Calculated properties

- TiSnF<sub>8</sub>, sheet, ε<sub>biax</sub> = -1% in plane: GGA-PBE electron affinity 6.7 eV
- tetragonal Li<sub>2</sub>MnSnS<sub>4</sub> [I-42m]: GGA-PBEsol formation energy -0.8 eV/atom
- tetragonal CoRuSn<sub>4</sub> [P4/mmm]: RPBE formation energy 0.1 eV/atom
- orthorhombic Tl<sub>4</sub>AgScH<sub>8</sub> [Cmmm]: LDA density of states within about 0.4 eV of the Fermi level 0.256 states/eV per atom
- SnBi<sub>2</sub>Se<sub>4</sub>, sheet: rev-vdW-DF2 mean distance to the nearest neighbour 2.880 Å, height between the outermost atoms 10.87 Å, lattice constant a 4.148 Å, mean distance from the Bi site to its 6 nearest neighbours 2.980 Å
- trigonal HgZn<sub>3</sub>Se<sub>2</sub>Te<sub>2</sub> [P3m1], under biaxial strain of -3% in the (0001) plane: PBEsol+U volume 25 Å³/atom
- InGaN2 [P3m1], +1.2% uniaxial strain along [0001]: GGA-PBEsol lattice constant a 3.344 Å, lattice constant c 5.567 Å, density 6.548 g/cm³, mean distance to the nearest neighbour 1.998 Å, shortest distance from N to its first shell of neighbours 1.931 Å, longest distance from N to its first shell of neighbours 2.183 Å
- hexagonal TaWSe<sub>2</sub>Te<sub>2</sub> [P-6m2], at 2 GPa: LDA density of states within about 0.2 eV of the Fermi level 0.511 states/eV per atom
- hexagonal CoAg [P-6m2], (0001)-layered antiferromagnetic order: revPBE (remark: doubtful: it includes the strain energy of another functional's geometry) energy relative to the ferromagnetic start 22.61 meV per Co atom
- Cs2PbGeI6 [Fm-3m], +1% biaxial strain in the (001) plane: GGA-PBEsol volume 45 Å³/atom
- cubic NaLaSn<sub>2</sub>O<sub>6</sub> [Fm-3m]: LDA computed smallest direct gap 1.937 eV
- hexagonal WReS<sub>4</sub> [P-6m2], at 1 GPa: rev-vdW-DF2 volume 17 Å³/atom
- TiVP<sub>2</sub>S<sub>6</sub>, sheet, ε<sub>biax</sub> = -0.8% in plane: LDA mean distance to the nearest neighbour 2.120 Å, height between the outermost atoms 3.143 Å, shortest distance from V to its first shell of neighbours 2.403 Å, longest distance from V to its first shell of neighbours 2.403 Å
- cubic Ba<sub>2</sub>PbTiO<sub>6</sub> [Fm-3m]: GGA-PBE computed smallest direct gap 1.619 eV
- monoclinic Si<sub>2</sub>CGe [Cm]: GGA-PBE lattice constant a 11.51 Å, lattice constant b 3.444 Å, lattice constant c 6.248 Å, density 3.828 g/cm³, mean distance to the nearest neighbour 2.042 Å, β of the conventional cell 99.53 °
- rhombohedral MgZnO<sub>2</sub> [R-3m]: RPBE energy relative to the Pmc21 structure -2.66 meV/atom
- Y2Mn2O7 [Fd-3m], +2% biaxial strain in the (110) plane, other dimensions held: GGA-PBEsol hole mass (harmonic mean over directions) 1.872 m_e, largest spin moment on one atom 2.816 μB, energy relative to the unstrained cell 12.12 meV/atom, mean in-plane stress, positive in tension 8.992 GPa
- tetragonal Fe<sub>8</sub>Co<sub>7</sub>Ni [P4/mmm], -3% equibiaxial strain in (001), other strain components zero: GGA-PBE density of states within about 0.4 eV of the Fermi level 0.849 states/eV per atom, spin polarisation near the Fermi level -58.69 %, largest spin moment on one atom 2.729 μB, mean in-plane stress, positive in tension -14.02 GPa
- tetragonal AgAsO<sub>2</sub> [P4mm], at 1.5 GPa: PET-OMAD-S (machine-learned potential) lowest optical phonon at the zone centre (negative if imaginary) -104.8 cm⁻¹
- tetragonal Y<sub>6</sub>AlC<sub>2</sub>Pb [P4/mmm], under biaxial strain of -3% in the (001) plane: LDA volume 21 Å³/atom
- LiNbWO6 [R3]: GGA-PBE computed band gap 2.9 eV
- tetragonal PtPd<sub>2</sub>NiSi<sub>4</sub> [P4mm]: GGA-PBEsol volume 13 Å³/atom
- LuNi2Si2 [I4/mmm]: LDA density of states within about 0.2 eV of the Fermi level 0.594 states/eV per atom
- orthorhombic BiCrS<sub>2</sub>Br<sub>2</sub> [Pmm2], +3.6% uniaxial strain parallel to [010]: vdW-DF2 magnetic moment 0.5 μB/atom
- hexagonal Au<sub>3</sub>Sn [P-6m2]: LDA lattice constant a 2.995 Å, lattice constant c 9.420 Å, density 16.10 g/cm³, mean distance to the nearest neighbour 2.875 Å
- tetragonal BiOCl [P4/nmm]: PBE+D3(BJ) lowest optical phonon at the zone centre (negative if imaginary) 69.65 cm⁻¹, mean electronic relative permittivity 6.152, long-wavelength refractive index (mean over directions) 2.480, birefringence (extraordinary less ordinary index) -0.275 [experiment: refractive index 2.15 (at 589 nm, 298 K), size of the birefringence 0.03 (bismoclite, at 589 nm)]
- rhombohedral MgZnNBr [R3m]: PBE+D3(BJ) volume 15 Å³/atom
- LiBiF6 [R-3]: WC volume 15 Å³/atom [experiment: volume 13.55 Å³/atom (diffraction)]
- orthorhombic Ag<sub>2</sub>Te (disilver telluride) [Cmce]: GGA-PBEsol bulk modulus 68 GPa [experiment: Ag2Te (monoclinic beta-Ag2Te, P21/c): bulk modulus 66.48 GPa (powder, 300 K, high-pressure XRD)]
- zinc blende gallium mononitride [F-43m]: PET-MAD-S 1.6 (machine-learned potential) volume 11 Å³/atom [experiment: GaN (P63mc): volume 11.52 Å³/atom (diffraction)]
- monoclinic CaMgNH [C2]: PBE0@PBE computed band gap 4.3 eV
- In2GaSbAs2 [P3m1]: PET-MAD-S 1.6 (machine-learned potential) bulk modulus 52 GPa